DFT results

- ordered SnSe0.25S0.75 (space group Pm, monoclinic): HSE cell volume per atom 25.5 A^3/atom
- VAg3Se4 (space group P-42m, tetragonal): PBE0 (remark: doubtful: it includes the strain energy of another functional's geometry) energy relative to the ordered P-43m structure 56.76 meV/atom
- Y4PtAl3 (space group Pmm2): MACE-MPA-0 (machine-learned potential) bulk modulus K 58 GPa
- Pt2PdSrO6 (space group Cmmm, orthorhombic): M06-SX theoretical bandgap energy 2.34 eV
- niobium disulfide, isolated sheet, in-plane uniaxial ε = +2%, ⊥ shortest lattice translation: WC N(E) within ~0.2 eV of EF 0.626 states/eV per atom, E_strain 3.479 meV/atom, 2D uniaxial stress σ (positive in tension) 1.724 N/m
- LaRuMnSi2 (space group I-4m2): LDA theoretical bandgap energy 0.00 eV
- CuSrO2 (space group Cmcm, orthorhombic), under 10 GPa: r²SCAN cell length a 3.388 Å, lattice parameter b 16.02 Å, lattice parameter c 3.853 Å, density 5.816 g/cm3, avg. NN distance rNN 2.015 Å, distance from copper to the closest atom in its first coordination shell 1.872 Å; vs experimental value: CuSrO2 (Cmcm) at ambient pressure: density = 5.32 g/cm³ (single crystal, X-ray density); CuSrO2 (orthorhombic, zigzag Cu-O chains, Cmcm): a = 3.574, b = 16.332, c = 3.911 Å (powder X-ray diffraction, on the paper's own axes)
- InAlPBi (space group P3m1), on the lattice of InAlPSb: HSE theoretical bandgap energy 0.00 eV
- Ni9Fe2Si (space group P4/mmm, tetragonal): r²SCAN N(E) within ~0.4 eV of EF 0.584 states/eV per atom, electron spin polarization in an energy window around EF -48.98 %, GH 110.5 GPa, E_Hill 284.2 GPa, elastic stiffness coefficient c11 316.5 GPa, elastic stiffness coefficient c12 175.5 GPa
- SrMnInP (space group P4/nmm): HSE net magnetization 1.18 μB per atom
- ordered Zr0.5Ti0.5O2 (space group R-3m, rhombohedral): r2SCANh theoretical bandgap energy 2.81 eV; vs experimental value: Zr0.5Ti0.5O2 (alloy, Pbcn): band gap = 3.65 eV (diffuse reflectance at room temperature)
- BaSiSe3 (space group C2/m, monoclinic): GGA-PBEsol (remark: doubtful) hole eff. mass (directional harmonic avg.) 0.759 mₑ